Computed values

Measurements on CdTe (F-43m) find a band gap of 1.5 eV (bulk).
Q: What does PBE give for zinc-blende CdTe (F-43m)?
A: The calculated smallest direct gap is 0.615 eV.

Q: What does PBEsol give for a (10-10) slab of hexagonal ordered Ge₀.₇₅Si₀.₂₅ (P6₃mc) (H-passivated thin film, t = 6.9 Å)?
A: The calculated smallest direct gap is 1.003 eV.

Experimentally, bulk SiC (3C, F-43m) has a smallest direct gap of 6.0 eV (298 K).
Task: estimate the PBE result for a (110) slab of 3C-carborundum (H-passivated thin film, t = 12.3 Å).
Answer: calculated smallest direct gap 1.811 eV

Task: estimate the optB86b-vdW result for rhombohedral Sc₂Se₂Te (R-3m).
Answer: calculated smallest direct gap 1.375 eV

Measurements on bulk MgSnN2 (alloy, Fm-3m) find a band gap of 2.3 eV.
Task: estimate the HSE06 result for a (11-20) slab of trigonal magnesium tin nitride (P3m1) (6.8 Å thick film).
Answer: calculated smallest direct gap 1.412 eV

As measured, ZnGeN2 (Pna21) has a band gap of 3.4 eV (vapor-liquid-solid grown, photoluminescence).
Task: estimate the HSE06@PBE result for the (100) surface of orthorhombic ZnGeN2 (Pna21) (10.9 Å film).
Answer: calculated smallest direct gap 2.400 eV

Task: estimate the HSEsol result for the (100) surface of SnSiO4 (C2) (5.0 Å film) (remark: doubtful: the k-points may have missed a band edge, or a crossing of bands).
Answer: calculated smallest direct gap 0.294 eV

Q: What does PBE give for a (11-20) slab of rhombohedral yttrium monoaluminate (R-3c) (8.0 Å thick film)?
A: The calculated smallest direct gap is 3.894 eV.

Task: estimate the HSE06 result for a (110) slab of B1 calcium monotelluride (11.1 Å thick film).
Answer: calculated smallest direct gap 2.093 eV

Experimentally, bulk SnO2 (P42/mnm) has a band gap of 3.5 eV (approximate).
Task: estimate the PBE result for a (001) slab of rutile tin(IV) oxide (P4₂/mnm) (8.0 Å thick film).
Answer: calculated smallest direct gap 0.624 eV

Q: What does PBE give for rhombohedral ordered CdS₀.₂Se₀.₈ (R3m)?
A: The calculated smallest direct gap is 0.516 eV.

Measurements on Cd0.25Zn0.75O (alloy, P63mc) find a band gap of 2.46 eV (film, near-band-edge luminescence).
Task: estimate the PBE0+D3(BJ)-ATM result for a (11-20) slab of trigonal ordered Cd₀.₂₅Zn₀.₇₅O (P3m1) (8.4 Å thick film).
Answer: calculated smallest direct gap 3.113 eV

Experiment gives bulk Cs2O (R-3m) a smallest direct gap of 2.2 eV (powder, 4.2 K, optical absorption).
Q: What does HSE06@PBE give for a (11-20) slab of rhombohedral dicesium oxide (R-3m) (10.7 Å thick film)?
A: The calculated smallest direct gap is 1.862 eV.

Experimentally, C (Fd-3m) has a smallest direct gap of 7.3 eV (diamond).
Q: What does PBE give for diamond (carbon)?
A: The calculated smallest direct gap is 5.582 eV.

In the lab, Ga0.5In0.5As (alloy, F-43m) shows a band gap of 0.81 eV.
Task: estimate the HSE03 result for CuPt-ordered InGaAs2 (R3m).
Answer: calculated smallest direct gap 0.339 eV

As measured, bulk TiO2 (anatase, I41/amd) has a smallest direct gap of 3.98 eV (experiment quoted from earlier work).
Task: estimate the HSEsol result for the (100) surface of TiO2-II (Pbcn) (4.5 Å film).
Answer: calculated smallest direct gap 4.660 eV